Computed values

C4H4N8 (#14)
functional: PET-MAD-S 1.6+D3(BJ) (machine-learned potential)
V/N: 10 Å³/atom
measured: volume = 10.52 Å³/atom (293 K, diffraction)

strontium thioaluminate (SrAl2S4) (#97)
functional: MS2
remark: doubtful: it includes the strain energy of another functional's geometry
formation energy from the elements: -1.6 eV atom⁻¹